DFT results

1. Ge₅Sn₃ (space group Pm, monoclinic), biaxially strained by +1% in the (001) plane: GGA-PBEsol theoretical band gap E_g 0.00 eV
2. CuLaOS (space group P4/nmm, tetragonal), +3% strain applied along the [110] axis: HSEsol theoretical band gap E_g 2.77 eV; vs experimental value: unstrained CuLaOS (ZrCuSiAs type, P4/nmm): band gap = 3.1 eV
3. MoSe₄Zr (space group P2/m, monoclinic): LDA theoretical band gap E_g 0.00 eV
4. Zr4Ti3N7 (space group C2/m), +2% biaxial strain in the (001) plane: GGA-PBEsol theoretical band gap E_g 0.00 eV
5. Ag₅CuSn₂ (space group Pm, monoclinic), biaxially strained by +1.6% in the (001) plane: r²SCAN theoretical band gap E_g 0.00 eV
6. GaInO₂ (space group P6₃/mmc, hexagonal): r2SCAN+rVV10 theoretical band gap E_g 0.00 eV
7. CaO₄Rh₂ (space group Fd-3m, cubic), +3% strain applied along the [111] axis: HSE06@PBE theoretical band gap E_g 2.81 eV
8. O₈Ti₂VW (space group C222, orthorhombic), +2.4% strain applied along the [010] axis: SCAN theoretical band gap E_g 0.00 eV
9. zinc-blende GaN: GW (G0W0@LDA) theoretical band gap E_g 3.05 eV; vs experimental value: band gap = 3.3 eV (cubic)
10. BaCOTi (space group P3m1, trigonal): SCAN theoretical band gap E_g 1.48 eV
11. HfSeTe, 2D slab, biaxial strain ε_∥ = +1.2%: RPBE theoretical band gap E_g 0.29 eV
12. Ta2Nb2CN3 (space group P-6m2), +1.6% biaxial strain in the (0001) plane, other dimensions held: SCAN theoretical band gap E_g 0.00 eV
13. NbS₂Se₂Ta (space group P3m1, trigonal): LDA theoretical band gap E_g 0.00 eV
14. WO2 (space group R3m): HSE06@PBE theoretical band gap E_g 1.83 eV
15. AgCl₂Cu (space group P-4m2, tetragonal): PBE0 theoretical band gap E_g 2.10 eV
16. BaO₈P₂Sn (space group C2/m, monoclinic), -4.5% strain applied along the [010] axis: GGA-PBE theoretical band gap E_g 3.79 eV; vs experimental value: unstrained BaO8P2Sn (C2/m): optical gap = 3.65 eV (UV absorption edge, UV-Vis absorption)
17. Li3ScAs2Mo2O14 (space group P-1), on the lattice of Li3AlAs2Mo2O14: GGA-PBE theoretical band gap E_g 2.97 eV
18. CdGeO₃ (space group R-3c, rhombohedral), biaxially strained by +2% in the (0001) plane: HSE06@PBE theoretical band gap E_g 2.36 eV
19. MoNb₂S₈W (space group P3m1, trigonal), biaxially strained by +2% in the (0001) plane: PBE+D3(BJ) theoretical band gap E_g 0.00 eV
20. AgGaO₂ (space group R-3m, rhombohedral), at the lattice parameters of AgInO₂: r2SCAN+D4 theoretical band gap E_g 0.47 eV; vs experimental value: unstrained AgGaO2 (Pna21): band gap = 2.2 eV (powder)
21. GeSeSnTe, 2D slab, uniaxially strained by +2% along a shortest lattice vector: HSE06@PBE theoretical band gap E_g 1.07 eV
22. CuSnZnO3 (space group P4mm): MS2 theoretical band gap E_g 0.00 eV
23. MoSSe (space group P-3m1, trigonal), biaxially strained by +3.6% in the (0001) plane: HSE (remark: doubtful: the step to a band edge, which was taken from another method's bands, may not hold here) theoretical band gap E_g 0.78 eV; vs experimental value: MoSSe (P3m1): optical gap = 1.78 eV (film, 1 layer, 0 K, photoluminescence of the neutral exciton)
24. 4H-SiC (space group P63mc), +1% biaxial strain in the (0001) plane: GW (G0W0@PBE) theoretical band gap E_g 3.05 eV; vs experimental value: unstrained SiC (4H, P63mc): band gap = 3.1 eV (298 K)